chromium(III) oxide chloride (CrOCl), two-dimensional structure by optB86b-vdW => electron affinity 5.04 eV
Nb1 O5 Ta1 (Cm), (001) in-plane biaxial strain of -0.75% by r²SCAN => a 8.314 Å, lattice constant b 6.758 Å, c 5.490 Å, mass per unit volume 4.860 g/cm3, average nearest-neighbor distance 1.856 Å, shortest Ta–neighbor distance in the first coordination shell 1.829 Å
Ag2InAlSe4 (Fmm2) by PBE+D3(BJ) (remark: doubtful: it includes the strain energy of another functional's geometry) => energy relative to the ordered I-4 structure 19.94 meV atom⁻¹
silver chromium disulfide (AgCrS2) (R3m), (0001) in-plane biaxial strain of -2% by PET-OMat-S (machine-learned potential) (remark: without LO-TO splitting) => maximum zone-center phonon frequency (no LO-TO splitting) 372 1/cm
GeHf3O8 (C2), +1.12% shear strain between [001] and [010] by GGA-PBEsol => effective mass of electrons 0.71 mₑ
spinel cadmium aluminum oxide, uniaxial [001] strain of +0.8% by GGA-PBEsol => lowest optical-branch frequency at the BZ center (negative for an imaginary mode) 136.0 1/cm, mean clamped-ion dielectric constant 3.753, long-wavelength index of refraction (isotropic average) 1.937, extraordinary minus ordinary refractive index 0.005
O6 Sr2 Ti1 Zr1 (I4/m) by rigid-ion Morse (force field) => atomic volume 13.1 Å³/atom
Li4CuAsF3 (P6/mmm) by GGA-PBEsol => a 5.163 Å, c 4.922 Å, mass per unit volume 3.263 g/cm3, average nearest-neighbor distance 1.987 Å, shortest Li–neighbor distance in the first coordination shell 1.852 Å, distance from lithium to the furthest atom in its first coordination sphere 1.852 Å
Au6 Na1 Rb1 S4 (Cm) by PBEsol+D3(BJ) => calculated bandgap energy 0.99 eV
Tl4GaAlSb6 (Pm) by r²SCAN (remark: doubtful) => DOS within ~0.4 eV of E_F 0.078 states/eV per atom
ordered In0.75Al0.25N (Cmmm) by GGA-PBE (remark: doubtful: the gap is so narrow that the bands may be inverted) => effective mass of electrons 0.10 mₑ
Hf1 Si4 Ti2 W1 (Pm), uniaxial [100] strain of +0.8% by GGA-PBEsol => a 5.038 Å, lattice constant b 3.696 Å, c 6.436 Å, mass per unit volume 7.905 g/cm3, average nearest-neighbor distance 2.490 Å, shortest Si–neighbor distance in the first coordination shell 2.401 Å
Y3In2GaN6 (P4mm) by GGA-PBE => mass per unit volume 6.628 g/cm3, average nearest-neighbor distance 2.248 Å, a 3.421 Å, c 13.91 Å, ⟨d⟩ from the Ga site to its 2 NNs 2.119 Å
Cd1 Ge4 O10 Zn1 (Amm2) by DFT-LDA (remark: doubtful: it relaxed to a cell whose proportions differ from the given one's by over 8%) => atomic volume 10.9 Å³/atom
B1 Ga2 N4 Sc1 (P3m1), at the lattice parameters of ScAl2BN4 by r²SCAN => average nearest-neighbor distance 1.791 Å, ⟨d⟩ from the Ga site to its 4 NNs 1.907 Å
In3 La1 (Pm-3m) by PET-OMat-S (machine-learned potential) (remark: without LO-TO splitting) => maximum zone-center phonon frequency (no LO-TO splitting) 134 1/cm
cubic barium titanium oxide (Pm-3m), uniaxial [001] strain of +4.5% by rigid-ion Morse (force field) => atomic volume 13.0 Å³/atom; vs experiment: unstrained BaTiO3 (Pm-3m): volume 12.86 Å³/atom (diffraction)
ordered GaTe0.5Se0.5 (Fmmm), (001) in-plane biaxial strain of +0.5% by GGA-PBE (remark: doubtful: the gap is so narrow that the bands may be crossed or inverted) => calculated bandgap energy 0.09 eV; vs experiment: GaTe0.5Se0.5 (alloy, monoclinic, C2/m): band gap 1.8 eV (nanostructure, photoluminescence)
Cd4 Hg1 Se2 Te4 Zn1 (P3m1) by GGA-PBEsol => atomic volume 31.0 Å³/atom
LiInPI (R3m) by PBE+D3(BJ) => calculated bandgap energy 0.63 eV
Pb2ZnO3 (C2/m), on the lattice of Sn2ZnO3 by LAK (remark: doubtful) => hole eff. mass (directional harmonic avg.) 1.353 mₑ
Ru4RhCo3 (Pmm2), -2% biaxial strain in the (001) plane by GGA-PBEsol => distance from cobalt to the furthest atom in its first coordination sphere 2.673 Å, ε_⊥ (normal to the (001) plane) 1.556 %
wurtzite boron monophosphide, uniaxial [11-20] strain of +1.5% by HSE => calculated minimum vertical band gap 3.431 eV; vs experiment: BP (F-43m): smallest direct gap 4.25 eV (film, photo- and electroreflectance)
alpha-Ti (P63/mmc) by spline MEAM (force field) => elastic modulus C44 55.00 GPa, Voigt-Reuss-Hill Poisson ratio ν_VRH 0.314, longitudinal sound velocity v_l (polycrystalline) 6.224 km s⁻¹, S-wave velocity of the polycrystalline material 3.241 km s⁻¹, Debye temperature Θ_D from the average sound velocity 416.6 K; vs experiment: C44 46.7 GPa (hcp, single crystal, 298 K), Poisson's ratio 0.33 (alpha, hcp, commercially pure), longitudinal speed of sound 6.26 km/s (hcp), transverse speed of sound 3182 m/s (293 K), Debye temperature 426 K (α, hcp)
antimony sulfide bromide (SbSBr) (Pnma), (100) in-plane biaxial strain of -1.2% by PBE+D3(BJ) => a 8.271 Å, lattice constant b 3.885 Å, c 9.618 Å, mass per unit volume 5.023 g/cm3, average nearest-neighbor distance 2.658 Å, shortest Sb–neighbor distance in the first coordination shell 2.518 Å; vs experiment: SbSBr (Pnma): a = 8.178, b = 3.934, c = 9.7 Å (diffraction, on the paper's own axes); unstrained SbSBr (Pnma): density 4.94 g/cm³ (298 K, X-ray)
Se4 Ta1 V1 (P-6m2), (0001) in-plane biaxial strain of -0.8% by PBE+D3(BJ) => a 3.348 Å, c 12.13 Å, mass per unit volume 7.726 g/cm3, average nearest-neighbor distance 2.534 Å, shortest Se–neighbor distance in the first coordination shell 2.490 Å, distance from selenium to the furthest atom in its first coordination sphere 2.578 Å
tungsten disulphide (WS2) (P6_3/mmc), under biaxial strain of +2% in the (0001) plane, other dimensions fixed by HSE => calculated minimum vertical band gap 2.098 eV; vs experiment: WS2 (P63/mmc): smallest direct gap 1.97 eV (roughly, as the A exciton's energy, at an unstated temperature, by spectroscopic ellipsometry, on exfoliated multilayer flakes)
As2 Bi1 O10 Sb1 (P-1), (100) in-plane biaxial strain of +1% by GGA-PBE => distance from bismuth to the furthest atom in its first coordination sphere 2.192 Å, ε_⊥ (normal to the (100) plane) -0.485 %
Re1 S2 Te2 V1 (P-6m2) by GGA-PBE => DOS within ~0.2 eV of E_F 0.523 states/eV per atom
Tb6PdNi12Cd4 (Im-3m) by GGA-PBE => formation enthalpy -0.37 eV atom⁻¹
MgZnO2 (P-4m2) by DFT-LDA => static dielectric constant κ 7.0
chalcopyrite zinc germanium diarsenide by GGA-PBEsol => mass per unit volume 5.325 g/cm3, average nearest-neighbor distance 2.441 Å, a 5.662 Å, c 11.20 Å, ⟨d⟩ from the Ge site to its 4 NNs 2.447 Å; vs experiment: density 5.32 g/cm³ (chalcopyrite), a = 5.672, c = 11.153 Å (chalcopyrite, 298 K)